r2SCAN+rVV10 gives a (1 1 0) slab of SbO(PO4) in C2/c an IP of 9.34 eV.

r2SCAN predicts that LiAlO2 in Pmmn has a formation enthalpy of -2.94 eV/atom. When LiAlO2 (phase not stated) is measured, the formation enthalpy is -1190 kJ/mol (298 K).

r2SCAN gives rock salt ScP a crystallographic density D_x of 3.35 g/cm3, a cohesive energy per atom of 5.40 eV/atom and a density of states at the Fermi energy of 0.103 per eV per atom. In experiments on it, the density is 3.28 g/cm³ (X-ray) and the cohesive energy is 1062 kJ/mol (heats of formation).

r2SCAN gives a neutral N vacancy in MgZr4N5 in I4/m (N-rich) a formation enthalpy of 4.11 eV.

r2SCAN+U predicts that VSiO(PO4)2 in P-1 has a formation enthalpy of -2.57 eV/atom.

HSE06 gives RbNb3Mo2O14 in P-3m1 a computed band-gap energy of 3.63 eV.

r2SCAN predicts that Ru2AlSi2 in P4/mmm has a bulk modulus B_0 of 206 GPa.

r2SCAN gives Zr4NbSi4 in Pnma a formation enthalpy of -0.95 eV/atom.

r2SCAN gives CrNb5AsTe7 in Pm a formation enthalpy of -0.54 eV/atom.

r2SCAN gives BaCo2Si2 in I4/mmm a formation enthalpy of -0.41 eV/atom.

r2SCAN gives MoCr2C2 in Pnma a crystallographic density D_x of 7.76 g/cm3, a signed distance to the hull of all other phases (positive above) of 59 meV per atom, a cohesive energy per atom of 5.57 eV/atom and a density of states at the Fermi energy of 0.57 per eV per atom.

r2SCAN gives ScZrCo2Si2 in Pmn21 a maximum local magnetic moment of 0.98 Bohr magnetons, a spontaneous magnetization of 0.00 T, an absolute value of the spin polarization at E_F of 0.00 % and an E(lowest non-FM order) − E(FM) of -35 meV per magnetic atom.

r2SCAN predicts that Hf2SnO5 in P21/c has a shear elastic modulus of 40 GPa and an elastic modulus (E) of 95 GPa.

r2SCAN predicts that Bi4Si3Se12 in I-43d has a net spin moment of 0.00 μB per atom.

HSE06 gives Pb5O8 in R-3m a computed band-gap energy of 2.75 eV.

r2SCAN predicts that PtSi2 in Pnnm has a volume of 16.0 Å³ per atom.

HSE06 predicts that GdTiNbO6 in P21/c has a volume of 11.9 Å³ per atom.

r2SCAN gives Y5TaN6 in P63/mmc a shear elastic modulus of 136 GPa and an elastic modulus (E) of 332 GPa.

r2SCAN gives a (11-22) slab of Ta2Co3Al in P63/mmc a work function of 4.46 eV.

r2SCAN predicts that a (1 1 -1) slab of CoGa5(BO3)6 in P-1 (on: cation) has an adsorption energy for H2O bound to a cationic metal or metalloid centre of -1.68 eV, an adsorption energy for NH3 bound to a cationic metal or metalloid centre of -2.24 eV and an adsorption energy difference (H2O minus NH3) at a metal or metalloid cation site of 0.56 eV.

r2SCAN0 predicts that rock-salt BaO in Fm-3m has a net spin moment of 0.00 μB per atom.

r2SCAN gives antifluorite Mg2Sn in Fm-3m a volume of 25.8 Å³ per atom. In experiments on it, the volume is 25.73 Å³/atom (diffraction).

r2SCAN+rVV10 gives Nb4S9 in P3m1 a crystallographic density D_x of 3.67 g/cm3, a cohesive energy per atom of 5.25 eV/atom and a density of states at the Fermi energy of 0.628 per eV per atom.

r2SCAN gives Pd2Cu8AgAu13 in Cmm2 a formation enthalpy of -0.07 eV/atom.